DSH run on InNa3P2 [#72] finished: calculated electronic band gap = 1.79 eV; vs expt.: InNa3P2 (P21/c): band gap 1.37 eV (powder, UV-Vis reflectance)
DD-RSH-CAM run on BrH3Sr2 [#164], keeping the Ba2H3Br lattice finished: calculated electronic band gap = 3.83 eV
HSE06 run on Li2Sc3Zn [#123] finished: calculated electronic band gap = 0.00 eV
HSE06 run on Cu2S2SiTe2Zn [#5], +1.5% (001) biaxial strain, out-of-plane dimension fixed finished: calculated electronic band gap = 1.70 eV
GGA-PBEsol run on NOV [#14], keeping the NbNO lattice finished: calculated electronic band gap = 0.47 eV
LDA run on Ag4SeTe [#4] finished: calculated electronic band gap = 0.00 eV
HSE06 run on CoNi2Cd3 [P4/mmm], on the lattice of CoNi2Ga3 finished: calculated electronic band gap = 0.00 eV
GW (G₀W₀@r2SCAN) run on Na2Pb2S3 [#12] finished: calculated electronic band gap = 2.15 eV
OFR2 run on GeSi2Sn2 [#160] finished: calculated electronic band gap = 0.00 eV
GW (G₀W₀@r2SCAN) run on AlIn7Sb8 [#216] finished: calculated electronic band gap = 0.56 eV
GW (G₀W₀@HSE06) run on AlInP2 [#115] finished: calculated electronic band gap = 2.40 eV; vs expt.: In0.5Al0.5P (zincblende random alloy, F-43m): smallest direct gap 2.6 eV (film, low-temperature optical absorption)
HSE06 run on AgMoNi2 [#119] finished: calculated electronic band gap = 0.00 eV
HSE06 run on GaInO3 [#161], (0001) in-plane biaxial strain of +0.75% finished: calculated electronic band gap = 3.33 eV; vs expt.: unstrained GaInO3 (β-Ga2O3 type, C2/m): band gap 3.3 eV (approximate)
HISS run on As2BaOTi2 [#123] finished: calculated electronic band gap = 0.00 eV
HSE06 run on BiO2Y2 [#139], (100) in-plane biaxial strain of -2.4% finished: calculated electronic band gap = 0.00 eV; vs expt.: unstrained BiO2Y2 (I4/mmm): band gap 0 eV (a metal, no gap)
OFR2 run on GaSb finished: calculated electronic band gap = 0.33 eV; vs expt.: band gap 0.7 eV (cubic, 300 K)